First-principles data

formula, symmetry, system, method, computed direct band gap [eV], measured
stishovite (SiO2), P42/mnm, +1% uniaxial strain along [100], B3LYP, 7.908, "unstrained SiO2 (P42/mnm): optical gap = 8.75 eV (single crystal, 290 K, optical absorption threshold)"
ZnCdSe2, P-4m2, P = 6 GPa, GW (G₀W₀@PBE), 1.876, "ZnCdSe2 (alloy, F-43m) at ambient pressure: band gap = 2.1 eV (experimental value quoted from Adachi's 2009 compilation)"
zinc-blende InP, F-43m, at 2 GPa, DFT-PBE, 0.614, InP (F-43m) at ambient pressure: band gap = 1.35 eV (300 K)
Al2PSb, P-4m2, -, PBE+D3, 0.628, -
CaC2-I, I4/mmm, -, WC, 2.197, -
hexagonal diamond Si, -, P = 8 GPa, HSE06@PBE, 1.923, "Si (phase not stated) at ambient pressure: smallest direct gap = 3.4 eV (4.2 K, at the Γ point)"
cubic AlP, -, -1% (001) biaxial strain, WC, 3.192, "unstrained AlP (cubic, F-43m): smallest direct gap = 3.6 eV (4.2 K, at Γ point)"
cubic BAs, F-43m, -, PBE0, 4.864, "smallest direct gap = 4.12 eV (zinc blende, 300 K, spectroscopic ellipsometry)"
zinc-blende SiGe, -, +1% (001) biaxial strain, DFT-HSE06, 2.404, -
HgRb2O2, I4/mmm, at the lattice parameters of Cs2HgO2, PBE0@PBE, 4.230, -
antifluorite Li2Te, -, -, GW (G₀W₀@PBE), 4.605, -
AlGa2ScN4, P-42m, -, rSCAN, 3.491, -